At the r²SCAN level, RbBrF2 (R-3m) (-1.5% biaxial strain in the (0001) plane) shows a total (electronic + ionic) dielectric constant of 5.0.
According to r²SCAN, BeCN2 (I-4m2) has a total (electronic + ionic) dielectric constant of 6.4.
According to GGA-PBEsol, Mg2SnSe4 (No. 121) has a total (electronic + ionic) dielectric constant of 8.5.
According to r²SCAN, InGa2P3 (Cmc21) (-1.2% biaxial strain in the (100) plane) has a total (electronic + ionic) dielectric constant of 11.5.
According to r²SCAN, K2PdH6 (No. 225) (on the lattice of Rb2PdH6) has a total (electronic + ionic) dielectric constant of 7.0.
In experiments on CaO (Fm-3m), the static permittivity is 11.1 (infrared dielectric response). According to r²SCAN+D4, CaO (F-43m) has a total (electronic + ionic) dielectric constant of 6.7.
According to r²SCAN, Rb3K3OTe2 (No. 42) has a total (electronic + ionic) dielectric constant of 9.4.
At the r²SCAN+D3(BJ) level, CsRbHOCl (No. 1) shows a total (electronic + ionic) dielectric constant of 6.8.
At the GGA-PBEsol level, Ga2SiS (No. 122) shows a total (electronic + ionic) dielectric constant of 15.7.
According to GGA-PBEsol, SrMgC2O6 (R-3) (-2% biaxial strain in the (0001) plane) has a total (electronic + ionic) dielectric constant of 9.1.
At the r²SCAN level, LaYTl2S4 (P2/m) shows a total (electronic + ionic) dielectric constant of 24.8.
According to r²SCAN, ordered Ba0.25Sr0.75O2 (No. 71) has a total (electronic + ionic) dielectric constant of 14.1.